First-principles data

Calculations on ClInSe (P3m1, trigonal) with r²SCAN+rVV10 yield an E_form of -0.97 eV/atom.
With r2SCAN, we obtain for N2TeTh2 (I4/mmm, tetragonal) a volume of 22.2 Å³/atom. Measurements on it find a volume of 21.81 Å³/atom (diffraction).